DFT results

| Compound | Space group | Case | Method | Remark | Result | expt. |
|---|---|---|---|---|---|---|
| HfTiNbVN4 | P2/m | keeping the HfTiTaNbN4 lattice | PBE | - | electronic density of states near the Fermi level (within about 0.2 eV) 0.477 states/eV per atom; spin polarization near the Fermi level 11.16 %; largest single-site spin moment (m_max) 1.485 μ_B | - |
| InGaPSb | Pmm2 | - | PBE+D3+SOC | without LO-TO splitting | top zone-centre optical mode 300 cm-1 | - |
| ZnSiN2 | P-6m2 | - | PBE+D3(BJ) | doubtful: the cell is unstable against strain in DFT | second-order elastic constant C11 294.9 GPa; second-order elastic constant C12 371.7 GPa; second-order elastic constant C13 -0.35 GPa; second-order elastic constant C33 143.1 GPa; second-order elastic constant C44 7.46 GPa | - |
| NiRu | R-3m | - | r2SCAN | - | calculated electronic band gap 0.00 eV | - |
| FePt2Ni | P3m1 | - | EAM (force field) | - | compression modulus 198 GPa | - |
| diamond cubic Si | Fd-3m | - | PBE | - | calculated electronic band gap 0.61 eV | band gap = 1.1 eV (bulk) |
| hcp Co | - | - | MACE-MPA-0 (machine-learned potential) | - | cell volume per atom 10.9 Å3/atom | volume = 11.07 Å³/atom (diffraction) |
| stannite-type Cu2HgGeS4 | - | (001)-plane biaxial strain: +2.25% | r2SCAN | without LO-TO splitting | top zone-centre optical mode 362 cm-1 | - |
| ThSi2 | Fm-3m | - | LDA (VWN) | - | electronic density of states near the Fermi level (within about 0.2 eV) 0.782 states/eV per atom | - |
| MnO2 | Fd-3m | ferromagnetically ordered | PBEsol | - | magnetic moment 1.00 μ_B/atom | - |
| LiNiO6Br | P312 | - | HSEsol | - | calculated minimum direct energy gap 2.886 eV | - |
| Cd2SbVAs4 | Pmm2 | - | r2SCAN0 | - | calculated electronic band gap 0.00 eV | - |